1. TiSi3C4 [P3m1]: DFT (PBEsol) calculated maximum gap around the Fermi energy 1.062 eV, calculated HOMO-LUMO gap 1.062 eV
2. MgZn₂S₃ [P3m1, no. 156]: revPBE calculated maximum gap around the Fermi energy 2.507 eV, calculated HOMO-LUMO gap 2.507 eV
3. zinc blende ZnS [F4̄3m, no. 216]: HSE06@PBE calculated maximum gap around the Fermi energy 3.589 eV, calculated HOMO-LUMO gap 3.589 eV [experiment: band gap = 3.7 eV (295 K, optical transmission)]
4. MoSeTe [P6₃mc, no. 186]: HSE06@PBE calculated maximum gap around the Fermi energy 0.959 eV, calculated HOMO-LUMO gap 0.959 eV
5. ordered CdS₀.₂₅Se₀.₅Te₀.₂₅ [P3m1, no. 156]: r2SCAN meta-GGA calculated maximum gap around the Fermi energy 0.437 eV, calculated HOMO-LUMO gap 0.437 eV
6. Ba₃ZrHf₂O₉ [P4/mmm, no. 123]: RPBE calculated maximum gap around the Fermi energy 3.394 eV, calculated HOMO-LUMO gap 3.394 eV
7. YPtSb [F-43m], neutral Sb-on-Y antisite, 24-atom cell: DFT (PBEsol) calculated maximum gap around the Fermi energy 0.269 eV, calculated HOMO-LUMO gap 0.269 eV [experiment: undoped YPtSb (F-43m): band gap = 0.16 eV (high-temperature resistivity)]
8. GaLuO3 [Cm], In substituting for Lu (4-fold site), 1 in 6: PBE+D3(BJ) calculated maximum gap around the Fermi energy 2.143 eV, calculated HOMO-LUMO gap 2.143 eV
9. ordered LiTa₀.₅Nb₀.₅O₃ [R3, no. 146], neutral Nb on the Ta site (Nb_Ta), 40 atoms/cell: LAK calculated maximum gap around the Fermi energy 4.585 eV, calculated HOMO-LUMO gap 4.585 eV
10. wurtzite ZnTe [P6₃mc, no. 186], In on the Zn site (In_Zn), biaxial ε∥ = +0.8% on (0001), doping level 1/18: HSE03 calculated maximum gap around the Fermi energy 1.236 eV, calculated HOMO-LUMO gap 0.000 eV, total spin moment ms of the cell 1 μ_B, largest single-site spin moment (m_max) 0.201 μ_B [experiment: ZnTe (P63mc): band gap = 2.3 eV (nanostructure, micro-photoluminescence of single nanowires at room temperature)]
11. ordered Zn₀.₂₅Cd₀.₇₅Te [P4̄3m, no. 215]: PBE+D3(BJ) calculated maximum gap around the Fermi energy 0.989 eV, calculated HOMO-LUMO gap 0.989 eV
12. Cd₃SSe₂ [Cm, no. 8], neutral Se vacancy defect (Vac_Se) (site 4 of 4), 24 atoms/cell: SCAN calculated maximum gap around the Fermi energy 1.557 eV, calculated HOMO-LUMO gap 1.557 eV
13. Cd₃S₂Se [Cm, no. 8]: HSE03 calculated maximum gap around the Fermi energy 1.772 eV, calculated HOMO-LUMO gap 1.772 eV
14. ordered Mg₀.₅Cd₀.₅Te [R3m, no. 160], vanadium on the Cd site, biaxially strained by +0.75% in the (0001) plane ({111} in cubic notation), 25% replaced by vanadium: TASK calculated maximum gap around the Fermi energy 0.509 eV, calculated HOMO-LUMO gap 0.000 eV
15. Li2S [Immm], Cl substituting for S, under +3.6% of biaxial strain in the (110) plane, 1 in 16: DFT (PBE) calculated maximum gap around the Fermi energy 3.049 eV, calculated HOMO-LUMO gap 0.000 eV
16. LuYAl₂O₆ [Imm2, no. 44], neutral Lu vacancy defect (Vac_Lu), 40 atoms/cell: r2SCAN+rVV10 calculated maximum gap around the Fermi energy 4.937 eV, calculated HOMO-LUMO gap 0.050 eV
17. CdZn₅S₃Se₃ [P3m1, no. 156], P on the S site (P_S) (site 2 of 3), 1 out of 9: DFT (PBEsol) calculated maximum gap around the Fermi energy 0.904 eV, calculated HOMO-LUMO gap 0.000 eV
18. alpha-BiB₃O₆, neutral O vacancy defect (Vac_O) (site 3 of 3), 30 atoms/cell: HSE06@PBE calculated maximum gap around the Fermi energy 4.019 eV, calculated HOMO-LUMO gap 4.019 eV [experiment: undoped BiB3O6 (C2): band gap = 4.55 eV (single crystal)]
19. 4H-SiC [P63mc]: HSE06 hybrid DFT calculated maximum gap around the Fermi energy 3.175 eV, calculated HOMO-LUMO gap 3.175 eV [experiment: band gap = 3.26 eV (4H, below 5 K)]
20. ordered W₀.₅Mo₀.₅S₀.₅Te₁.₅ [P3m1, no. 156], neutral Mo on the W site (Mo_W), 24 atoms/cell: HSE06 hybrid DFT calculated maximum gap around the Fermi energy 0.874 eV, calculated HOMO-LUMO gap 0.874 eV
21. GeSi₂N₄ [Pm, no. 6], Se on the N site (Se_N) (site 4 of 8), 1 out of 16: PBE+D3(BJ) calculated maximum gap around the Fermi energy 2.070 eV, calculated HOMO-LUMO gap 0.000 eV
22. trigonal Se [P3221]: HSEsol calculated maximum gap around the Fermi energy 1.018 eV, calculated HOMO-LUMO gap 1.018 eV [experiment: band gap = 1.84 eV (gray, helical chains)]
23. Al3PSb2 [Cm], neutral P-on-Sb antisite, 30-atom cell: mBJ calculated maximum gap around the Fermi energy 1.600 eV, calculated HOMO-LUMO gap 1.600 eV
24. MgZnO2 [P3m1], N substituting for O (next to 3 Mg and 1 Zn), under +0.8% of biaxial strain in the (0001) plane, 16.7% N: HSEsol (remark: doubtful) calculated maximum gap around the Fermi energy 1.031 eV [experiment: Mg0.5Zn0.5O (alloy): band gap = 4.5 eV (film, metastable solid solution)]
25. GaAl5As6 [Pmm2]: DFT (PBEsol) calculated maximum gap around the Fermi energy 1.347 eV, calculated HOMO-LUMO gap 1.347 eV
26. MgZn7O8 [P3m1], F substituting for O (site 7 of 8), 1 in 24: DFT (PBEsol) (remark: doubtful) calculated maximum gap around the Fermi energy 0.523 eV
27. Cd6ZnTe7 [Cm], In substituting for Cd (site 6 of 6), 8.33% In: r2SCAN meta-GGA calculated maximum gap around the Fermi energy 0.953 eV, calculated HOMO-LUMO gap 0.000 eV
28. Sb₂Se₂Te, free-standing 2D crystal: HSE06 hybrid DFT calculated maximum gap around the Fermi energy 1.194 eV, calculated HOMO-LUMO gap 1.194 eV
29. ordered In₀.₄Al₀.₆As [Cm, no. 8]: HSE06@PBE calculated maximum gap around the Fermi energy 1.443 eV, calculated HOMO-LUMO gap 1.443 eV
30. P-AuBr, Cd on the Au site (Cd_Au), +1.2% equibiaxial strain parallel to (001), Cd doping level 25%: DFT (PBE) calculated maximum gap around the Fermi energy 0.253 eV, calculated HOMO-LUMO gap 0.000 eV
31. Rh2O3(II)-type Al₂O₃: r2SCAN0 calculated maximum gap around the Fermi energy 8.454 eV, calculated HOMO-LUMO gap 8.454 eV [experiment: Al2O3 (phase not stated): band gap = 8.7 eV (approximate value)]
32. WMo2S4Se2 [P3m1], Br substituting for Se (next to 3 Mo), 1 in 8: DFT (PBEsol) calculated maximum gap around the Fermi energy 0.223 eV, calculated HOMO-LUMO gap 0.000 eV